First-principles data

Within MACE-MPA-0 (machine-learned potential), In$_{5}$Zn [Cmmm] (remark: doubtful: it relaxed to a cell whose proportions differ from the given one's by over 8%) is found to have a mean atomic volume of 25.3 Å³/atom.
Within TPSS, Ta$_{2}$WN$_{3}$ [R32] is found to have a mean atomic volume of 10.7 Å³/atom.
When SrSiO3 (C2/c) is measured, the volume is 14.92 Å³/atom (293 K, diffraction). SrSiO$_{3}$ [Pm-3m] was studied in AM05, where its mean atomic volume equals 9.8 Å³/atom.
Within DFT (r2SCAN), SnB2TiO6 [R-3] is found to have a mean atomic volume of 11.1 Å³/atom.
In$_{4}$Bi$_{3}$Sb [P-43m] was studied in DFT-PBEsol, where its mean atomic volume equals 37.1 Å³/atom.
Fr$_{2}$AsCl$_{5}$ [I4mm] (+0.75% biaxial strain in the (001) plane) was studied in PET-MAD-S 1.6 (machine-learned potential), where its mean atomic volume equals 35.1 Å³/atom.
Experiment gives SiO2 (P3221) a volume of 12.56 Å³/atom (298 K, diffraction). SiO2 [Ibam] was studied in PET-OMat-S (machine-learned potential), where its mean atomic volume equals 13.8 Å³/atom.
Within DFT (r2SCAN), Al$_{2}$B$_{4}$N$_{5}$As [R3] is found to have a mean atomic volume of 9.1 Å³/atom.